First-principles data

Compound & Symmetry & System & Method & Remark & Result & experiment \\
\hline
TiZn2 & Fd-3m & started as R32 & PBE & doubtful: it includes the strain energy of another functional's geometry & energy difference ΔE with respect to the P63/mmc phase -25.22 meV per atom & - \\
RbAu & Pm-3m & - & LDA & - & volume per atom 29.9 Å³ per atom & volume = 34.41 Å³/atom (293 K, diffraction) \\